Within rev-vdW-DF2, monoclinic Ge3Cl8 (space group P21/c, #14) (-1.6% uniaxial strain along [010]) is found to have a longest distance from Ge to its first shell of neighbours of 2.479 Å and a mean transverse strain of 0.365 %.

Al6P5As (space group P3m1) (at 1 GPa) was studied in PBEsol, where its hole mass (harmonic mean over directions) equals 0.384 m_e.

PtNi2GeSi2 (space group Pmm2) (at 8 GPa) was studied in LDA, where its calculated band gap equals 0.00 eV.

Within PBE, cubic ZrSrO3 is found to have a volume of 14.5 Å³ per atom. When ZrSrO3 (Pnma) is measured, the volume is 13.79 Å³/atom (diffraction).

Within PBE, monoclinic Al2Sc3YN6 (space group C2, #5) (+1% biaxial strain in the (001) plane) is found to have a longest distance from N to its first shell of neighbours of 2.356 Å and a strain normal to the (001) plane of -0.405 %.

rhombohedral AlLiO2 (space group R3m, #160) was studied in PBE, where its volume equals 9.0 Å³ per atom. When AlLiO2 (P41212) is measured, the volume is 10.43 Å³/atom (345 K, diffraction).

orthorhombic YSc2N3 (space group Immm, #71) was studied in r2SCAN, where its energy of formation equals -2.10 eV per atom.

Within GFN1-xTB (tight binding), tetragonal Zr3HfS8 (space group P-42m, #111) (at 6 GPa) is found to have a volume of 19.3 Å³ per atom.